Simulation summary

Formula; Symmetry; Case; Method; Remark; Highest zone-center phonon frequency [cm-1]; experimental value
GaB3P4; P-43m; -; GFN1-xTB (tight binding); without LO-TO splitting; 648; -
lanthanum hexaboride; Pm-3m, no. 221; -; MACE-MPA-0 (machine-learned potential); without LO-TO splitting; 1246; highest zone-centre phonon 1256 cm⁻¹ (single crystal, A1g mode, highest of the Raman-active modes, Raman scattering)
PbGeI4; C2/m; -; PET-OMat-S (machine-learned potential); without LO-TO splitting; 90; -
tetragonal silicon disulfide; -; using the GeS2 cell parameters; SevenNet-l3i5 (machine-learned potential); without LO-TO splitting; 481; unstrained SiS2 (bulk chain structure of edge-sharing tetrahedra, Ibam): highest zone-centre phonon 630 cm⁻¹ (Raman)
ZB gallium arsenide; -; biaxially strained by +3% in the (001) plane; GFN1-xTB (tight binding); without LO-TO splitting; 203; unstrained GaAs (F-43m): highest zone-centre phonon 269 cm⁻¹ (far-infrared ellipsometry)
SiGe9; Imm2, no. 44; -; GFN1-xTB (tight binding); without LO-TO splitting; 308; -
fluorite-type barium fluoride; -; ε_[111] = -0.8%, uniaxial; PBE; without LO-TO splitting; 233; unstrained BaF2 (fluorite, Fm-3m): highest zone-centre phonon 240.9 cm⁻¹ (single crystal, 300 K, Raman spectroscopy)
GaAl2As3; I-4m2, no. 119; -; PBE+D3(BJ); without LO-TO splitting; 390; -
Y2Sc3InN6; C2/m, no. 12; -; PET-OMAD-S+D3(BJ) (machine-learned potential); without LO-TO splitting; 616; -
copper(I) bromide; I41/amd, no. 141; -; PBE+D3(BJ); without LO-TO splitting; 316; CuBr (F-43m): highest zone-centre phonon 135 cm⁻¹ (77 K, inelastic neutron scattering)
wurtzite indium nitride; -; -; BLYP; without LO-TO splitting; 512; InN (F-43m): highest zone-centre phonon 457 cm⁻¹ (film, Raman scattering)
YPaO4; I41/amd, no. 141; biaxially strained by +1.5% in the (001) plane; PBEsol; without LO-TO splitting; 645; -
YInAl2O6; P-3m1, no. 164; -; MACE-MPA-0 (machine-learned potential); without LO-TO splitting; 783; -
Pb2HfTiO6; P4/mmm, no. 123; -; MACE-MPA-0+D3(BJ) (machine-learned potential); without LO-TO splitting; 739; -
SnGeO4; Cmmm, no. 65; ε_[001] = +1.5%, uniaxial; PBE; without LO-TO splitting; 729; -
δ-titanium hydride; -; uniaxially strained by +2.4% along [111], zero transverse strain; PBEsol; without LO-TO splitting; 1301; -
Zn4SSe2Te; I-4; -; PET-OMAD-S (machine-learned potential); without LO-TO splitting; 284; -
CdHg2SeTe2; P3m1, no. 156; -; Stillinger-Weber (force field); without LO-TO splitting; 204; -
Cd3Cu5; Pmm2; -; PET-MAD-S 1.6 (machine-learned potential); without LO-TO splitting; 215; -
AgCuAl2; P-6m2; -; PET-MAD-S 1.6 (machine-learned potential); without LO-TO splitting; 287; -
wurtzite aluminum nitride; -; -; MACE-MPA-0 (machine-learned potential); without LO-TO splitting; 722; AlN (F-43m): highest zone-centre phonon 646 cm⁻¹ (film, infrared spectroscopic ellipsometry)
wurtzite magnesium oxide; -; biaxially strained by +3% in the (11-20) plane; PBEsol; without LO-TO splitting; 514; unstrained MgO (rocksalt, Fm-3m): highest zone-centre phonon 396.5 cm⁻¹ (single crystal, 295 K, infrared reflectance)
LiMgBi; P4/nmm, no. 129; -; r2SCAN; without LO-TO splitting; 332; -
CdI2-type magnesium bromide; -; -; PBE+D3(BJ); without LO-TO splitting; 304; -
Au3Cu5Sn8; Pm, no. 6; -; PET-OMat-S (machine-learned potential); without LO-TO splitting; 231; -
α-tungsten(VI) oxide; P4/nmm, no. 129; biaxially strained by -1.5% in the (001) plane; PET-OMat-S (machine-learned potential); without LO-TO splitting; 1054; -
cadmium chloride; -; two-dimensional (2D) nanosheet, uniaxially strained in-plane by +2%, normal to a shortest lattice vector; PBEsol; without LO-TO splitting; 231; -
Mg2AsBr; R3m, no. 160; -; PBE+D3(BJ); without LO-TO splitting; 340; -
Ge2PbSiN4; I-4, no. 82; -; PET-OMAD-S (machine-learned potential); without LO-TO splitting; 844; -
TiGeO4; Cmmm, no. 65; biaxially strained by +0.5% in the (010) plane; PBEsol; without LO-TO splitting; 791; -
BiAsSeTe2; R3m, no. 160; -; PET-OMat-S+D3(BJ) (machine-learned potential); without LO-TO splitting; 207; -
indium monotelluride; P63/mmc, no. 194; ε_[11-20] = -0.75%, uniaxial; PBE+D3(BJ); without LO-TO splitting; 203; -